Simulation summary

At the PET-OMat-S (machine-learned potential) level, pyrochlore Bi₂Sn₂O₇ in Fd3̄m (+3% (001) biaxial strain) shows an energy relative to the unstrained cell of 20.21 meV/atom and a mean in-plane stress, positive in tension of 7.439 GPa. Experimentally, ZrO2 (P21/c) has a volume of 11.73 Å³/atom (298 K, diffraction). According to DFT-PBE, ZrO2 in P3121 has a volume of 25.8 Å³/atom. According to DFT-PBE, MoCo₂NiSi₈ in R3m has a density of 5.014 g/cm³, a mean distance to the nearest neighbour of 2.312 Å, a lattice constant a of 3.723 Å, a lattice constant c of 41.15 Å and a mean distance from the Mo site to its 8 nearest neighbours of 2.608 Å. According to HSE06@PBE, In2Al5BN8 in P3m1 (at 4.5 GPa) has a calculated band gap of 2.13 eV. In the lab, unstrained Sr2TiO4 (I4/mmm) shows a volume of 13.58 Å³/atom (diffraction). At the rigid-ion Morse (force field) level, Ruddlesden-Popper Sr2TiO4 in I4/mmm (-0.75% biaxial strain in the (100) plane) shows a volume of 13.7 Å³/atom. When CdZnSe2 (alloy, F-43m) is measured, the band gap is 2.1 eV (experimental value quoted from Adachi's 2009 compilation). According to DFT-r2SCAN, CdZnSe₂ in P6₃mc has a calculated smallest direct gap of 1.205 eV. At the DFT-PBEsol level, YScAlN3 in P3m1 (+0.5% biaxial strain in the (0001) plane) shows a lattice constant a of 3.196 Å, a lattice constant c of 7.687 Å, a density of 4.954 g/cm³, a mean distance to the nearest neighbour of 2.216 Å, a shortest distance from N to its first shell of neighbours of 2.149 Å and a longest distance from N to its first shell of neighbours of 2.345 Å. According to GW (G0W0 from PBE), AlBN₂ in P3m1 (-3.6% (0001) biaxial strain) has a calculated smallest direct gap of 6.541 eV. According to LDA (VWN), HfZrO₄ in Cmmm (remark: doubtful: it includes the strain energy of another functional's geometry) has an energy relative to the Pmmn structure of 59.73 meV/atom. At the DFT-r2SCAN level, NaBaHfBiO₆ in F4̄3m shows a density of 7.495 g/cm³, a mean distance to the nearest neighbour of 2.240 Å, a lattice constant a of 8.294 Å and a mean distance from the Hf site to its 6 nearest neighbours of 2.064 Å. According to DFT-PBEsol, GaAsS₂Se₂ in Pm (remark: doubtful: it includes the strain energy of another functional's geometry) has an energy of formation of -0.14 eV/atom. At the DFT-PBE level, Mg5ZnO6 in C2/m (-1% biaxial strain in the (001) plane) shows a calculated band gap of 3.48 eV.